compound & symmetry & system & measured & functional & V/N [Å³/atom] \\
\hline
ordered NbAs0.125P0.875 & Cmm2 & +0.8% (010) biaxial strain & - & HSE12s & 16 \\
NiTi2 & I4/mmm & +1.2% (001) biaxial strain & unstrained NiTi2 (Fd-3m): volume 15.11 Å³/atom (diffraction) & rMS-RPBEl & 15 \\